{"compound": "TaWGe₂Si₂", "space_group": "Amm2", "method": "r2SCAN+SOC", "volume [Å³ per atom]": 14.7}
{"compound": "Hg5SSe2Te2", "space_group": "R3m", "method": "Stillinger-Weber (force field)", "volume [Å³ per atom]": 29.6}
{"compound": "Rb3AsO4", "space_group": "P63", "method": "r²SCAN", "volume [Å³ per atom]": 26.3}
{"compound": "Sr2Ag3In", "space_group": "Cm", "system": "at 1 GPa", "method": "r²SCAN", "volume [Å³ per atom]": 26.0}
{"compound": "intermetallic YNbAl₄", "space_group": "F4̄3m", "method": "r²SCAN", "volume [Å³ per atom]": 17.8}
{"compound": "InGa2SbN4", "space_group": "R3m", "method": "LDA", "volume [Å³ per atom]": 13.7}
{"compound": "chalcopyrite LiInSe2", "space_group": "I-42d", "method": "WC", "volume [Å³ per atom]": 26.0}
{"compound": "silver tin gallium fluoride AgSnGaF₆", "space_group": "P312", "method": "r²SCAN", "volume [Å³ per atom]": 15.1}
{"compound": "Ba4Sr6PdPt", "space_group": "C2/m", "method": "r²SCAN", "volume [Å³ per atom]": 50.9}
{"compound": "ordered PbSe₀.₂₅Te₀.₇₅", "space_group": "P4/mmm", "system": "biaxially strained by +3% in the (110) plane", "method": "r²SCAN", "volume [Å³ per atom]": 35.5}
{"compound": "intermetallic Co₄NiPtGa₆", "space_group": "I4/mmm", "method": "HSE06", "volume [Å³ per atom]": 12.1}
{"compound": "intermetallic IrPd", "space_group": "P4/mmm", "method": "GGA-PBEsol", "volume [Å³ per atom]": 14.2}
{"compound": "intermetallic TiZn₅", "space_group": "Cmmm", "method": "GGA-PBEsol", "volume [Å³ per atom]": 14.2}
{"compound": "calcium tin oxide Ca₃Sn₂O₇", "space_group": "Cmmm", "method": "MACE-MPA-0 (machine-learned potential)", "volume [Å³ per atom]": 14.1}
{"compound": "magnesium silver gallium telluride Mg₂AgGaTe₄", "space_group": "I4̄2m", "system": "uniaxial strain ε = +3% along [001]", "method": "r²SCAN", "volume [Å³ per atom]": 32.5}
{"compound": "Ni3Sb", "space_group": "Pm-3m", "method": "GGA-PBEsol", "volume [Å³ per atom]": 12.5, "lab value": "Ni3Sb (Pmmn): volume 13.02 Å³/atom (diffraction)"}
{"compound": "Pt3Cu2", "space_group": "P-3m1", "method": "GGA-PBEsol", "volume [Å³ per atom]": 13.8}
{"compound": "Rh5Cd", "space_group": "P4/mmm", "system": "-1.2% uniaxial strain along [110]", "method": "HSEsol", "volume [Å³ per atom]": 14.0}
{"compound": "nickel silver antimonide Ni₆AgSb", "space_group": "P6̄m2", "method": "r²SCAN", "volume [Å³ per atom]": 12.4}
{"compound": "Sr6SbAs2Br3", "space_group": "C2/m", "method": "optB88-vdW", "volume [Å³ per atom]": 34.3}
{"compound": "intermetallic SrIrCuZn", "space_group": "R3m", "method": "GGA-PBEsol", "volume [Å³ per atom]": 20.7}
{"compound": "Ca3MgAg2", "space_group": "P4/mmm", "method": "GGA-PBEsol", "volume [Å³ per atom]": 26.2}
{"compound": "In₂GeSTe₂", "space_group": "P3m1", "method": "LDA", "volume [Å³ per atom]": 25.1}
{"compound": "intermetallic LaPtSn₃", "space_group": "I4mm", "method": "GGA-PBEsol", "volume [Å³ per atom]": 25.2}